Calculated properties

Compound & Space group & Case & experimental value & Functional & Remark & Result \\
\hline
ReMoTe4 & - & sheet & - & DFT (PBE) & - & mean nearest-neighbour distance 2.705 Å; vertical height h between the lowest and highest atoms 4.048 Å; cell length a 3.441 Å; length of lattice vector b 6.379 Å; mean distance d$_{avg}$ of the 8 nearest atoms from the Re site 2.787 Å \\
Br$_3$Ti & - & 2D sheet, in-plane strain: +1.5%, biaxial & - & HSE06 hybrid DFT & - & max. atomic spin moment m$_s$ 0.927 μB \\
Cs2ClBr & P4/mmm & +1.5% biaxial strain in the (001) plane & - & DFT (PBEsol) & - & wavenumber of the lowest-lying optical phonon at the Brillouin zone centre (negative if imaginary) 31.99 1/cm; direction-averaged optical dielectric constant 3.037; static refractive index n(0) averaged over directions 1.743; optical anisotropy Δn (n$_e$ − n$_o$) -0.001 \\
S$_8$Sn$_3$Ti & R$\bar{3}$m, rhombohedral & - & - & PET-OMat-S (machine-learned potential) & without LO-TO splitting & highest-frequency Γ mode without LO–TO splitting 317 1/cm \\
Y2PF3 & Cmmm & - & - & HSE06@PBE & - & calculated direct gap E$_g$,dir 1.927 eV \\
AlNbO$_4$ & P$\bar{4}$2$_1$m, tetragonal & - & - & HSE06 hybrid DFT & - & calculated direct gap E$_g$,dir 4.400 eV \\
BaPbHf2O6 & Pmm2 & +2.4% uniaxial strain along [001] & - & DFT (PBEsol) & - & cell length a 4.110 Å; length of lattice vector b 8.212 Å; c 4.247 Å; ρ$_{calc}$ 9.240 g/cm³; mean nearest-neighbour distance 2.171 Å; distance from barium to the closest atom in its first coordination shell 2.838 Å \\
O$_8$Ru$_3$W & Pmmm, orthorhombic & (001) in-plane biaxial strain of +1% & - & r2SCAN meta-GGA & - & atomic volume 10.9 Å³ per atom \\
FeMnNi$_6$ & Fm$\bar{3}$m, cubic & - & - & PET-OMat-S (machine-learned potential) & - & atomic volume 11.2 Å³ per atom \\
GeMgN$_2$ & P3m1, trigonal & +6.75% shear, axes [1$\bar{1}$00] and [0001] & GeMgN2 (Pna21): band gap 4.28 eV (film, optical transmittance) & HSE06 hybrid DFT & - & calculated E$_g$ 1.41 eV \\
O$_6$Pb$_2$TiZr & I4/m, tetragonal & (001) in-plane biaxial strain of -0.8% & - & PET-OMat-S (machine-learned potential) & - & atomic volume 13.3 Å³ per atom \\
CuInO & Pma2, orthorhombic & - & - & DFT-LDA & doubtful: it includes the strain energy of another functional's geometry & enthalpy of formation -0.52 eV/atom \\
HfZrTi2N4 & Cccm & - & - & DFT (PBE) & - & DOS near E$_F$ (about ±0.4 eV) 0.400 states/eV per atom; E − E(I$\bar{4}$m2 ordering) -6.541 meV atom⁻¹ \\
AsGa$_2$InSb$_2$ & Cm, monoclinic & uniaxially strained by +2.4% along [100] & - & MACE-MPA-0+D3(BJ) (machine-learned potential) & - & atomic volume 28.9 Å³ per atom \\
C$_5$GeSi$_4$ & I$\bar{4}$, tetragonal & - & - & DFT (PBEsol) & - & atomic volume 10.7 Å³ per atom \\
PdPtS$_2$ & P$\bar{3}$m1, trigonal & - & - & MACE-MPA-0 (machine-learned potential) & - & atomic volume 16.9 Å³ per atom \\